First-principles data

Ta2PtSi2 (Immm) was studied in DFT-r2SCAN, where its bulk modulus B equals 237 GPa.
Co4PtAl5 (P4/mmm) was studied in PBEsol+DMFT, where its largest long-lived d-shell local moment in the paramagnetic state equals 0.145 Bohr magnetons, its largest equal-time local magnetic moment of any d shell equals 1.318 Bohr magnetons and its mass enhancement m*/m equals 1.327.
Within PET-OMat-S (machine-learned potential), Sc2Mn4SiGeC2 (Amm2) is found to have a lowest optical-branch frequency at the BZ center (negative for an imaginary mode) of 138.9 cm^-1.
Within DFT-PBEsol, AgAlO2 (silver aluminium oxide) (Pna21) (+1% axial strain in the [010] direction) is found to have a strong-absorption edge at α = 10 × 10⁴ cm⁻¹ of 3.472 eV, a reflectivity R(λ = 589 nm) of 13.47 %, a refractive index at 589 nm of 2.140, an imaginary part of the refractive index at 589 nm of 0.182, a refractive index at 193 nm of 2.021 and an imaginary part of the refractive index at 193 nm of 0.889.
Within DFT-PBEsol, BaBF5 (Pmn21) ((001) biaxial strain, ε = +1%) is found to have an electron effective mass m* of 0.57 m₀.
Within PET-OMat-S (machine-learned potential), FeCo2InN (P4/mmm) is found to have a Voigt–Reuss–Hill shear modulus of 87.19 GPa, a Hill Young's modulus EH of 217.4 GPa, an elastic tensor component C11 of 276.3 GPa, an elastic tensor component C12 of 88.79 GPa, an elastic tensor component C13 of 77.11 GPa and an elastic tensor component C33 of 250.1 GPa.
Zr3MoRu2Si3 (Amm2) (-0.5% axial strain in the [001] direction) was studied in optB88-vdW (remark: doubtful: the average over energy may be far from the value at the Fermi level itself, and can even change the other way), where its density of states N(E) averaged over approximately EF ± 0.2 eV equals 0.361 states/eV per atom.
Ba3Zn2Sn4 (C2/m) was studied in DFT-PBEsol (remark: without LO-TO splitting), where its highest Γ-point phonon frequency equals 206 cm^-1.
Hf2S3Se (Cm) was studied in CAM-B3LYP, where its calculated electronic band gap equals 4.5 eV.
Within DFT-HSE06, A15 Nb3Sn (Pm-3n) (-2% biaxial strain in the (110) plane) is found to have a calculated electronic band gap of 0.0 eV. In experiments on unstrained Nb3Sn (A15, Pm-3n), the band gap is 0 eV (a metal, no gap).
Within HSE06+D3, C14H12N2Se4 (P-1) (at p = 2 GPa) is found to have an atomic volume of 11 Å³/atom.
Ca2CrSbO6 (C2/m) (parallel magnetic moments) was studied in WC, where its net magnetization equals 0.3 μB/atom. Measurements on Ca2CrSbO6 (P21/c) find a saturation moment per atom of 0.236 μB (powder, 5 K, magnetometry).
Within RPA@r²SCAN, SbP3 (R3) is found to have an enthalpy of formation of 0.1 eV atom⁻¹.
Within PET-OMat-S (machine-learned potential), Cd2BiSbO6 (R-3) is found to have an atomic volume of 15 Å³/atom.
Within PET-MAD-S 1.6 (machine-learned potential), TlIF6 (R-3m) is found to have an elastic tensor component C44 of 4.27 GPa, a Poisson's ratio from the Hill-averaged bulk and shear moduli of 0.331, a vL (polycrystal) of 2.292 km/s, a speed of sound (shear waves, polycrystal) of 1.153 km/s and a Debye temperature from elastic wave velocities of 146.4 K.
In2B2As3P (Fmm2) was studied in PET-OMat-S (machine-learned potential) (remark: without LO-TO splitting), where its highest Γ-point phonon frequency equals 572 cm^-1.
Ni6SiGe (P4/mmm) (-2% axial strain in the [100] direction) was studied in PET-OMat-S (machine-learned potential), where its E_strained − E_unstrained equals 2.577 meV atom⁻¹ and its applied uniaxial stress (σ > 0 for tension) equals -3.656 GPa.
SbSeO (I4/mmm) (at the lattice parameters of BiSeO) was studied in mBEEF, where its calculated minimum vertical band gap equals 0.405 eV.
Within DFT-r2SCAN, NbWCN (P3m1) (at p = 6 GPa) is found to have an atomic volume of 11 Å³/atom.
Within DFT-PBEsol, GeSe (germanium(II) selenide) (P63/mmc) ((10-10) biaxial strain, ε = -2.4%) is found to have an atomic volume of 21 Å³/atom. In experiments on unstrained GeSe (Pnma), the volume is 22.57 Å³/atom (diffraction).
Within BEEF-vdW, PrAgAl3 (I4mm) (ε_biax = +1.5% in the (100) plane, all other strains zero) is found to have a net magnetization of 0.5 μB/atom.
Within DFT-HSE06, LuNi4Ga2Al (R-3m) is found to have a density of states N(E) averaged over approximately EF ± 0.2 eV of 0.335 states/eV per atom.
UPd2Si2 (I4/mmm) was studied in HISS, where its net magnetization equals 0.0 μB/atom.
MnFeCoNi (R3m) was studied in MEAM (force field), where its lowest optical-branch frequency at the BZ center (negative for an imaginary mode) equals 92.39 cm^-1.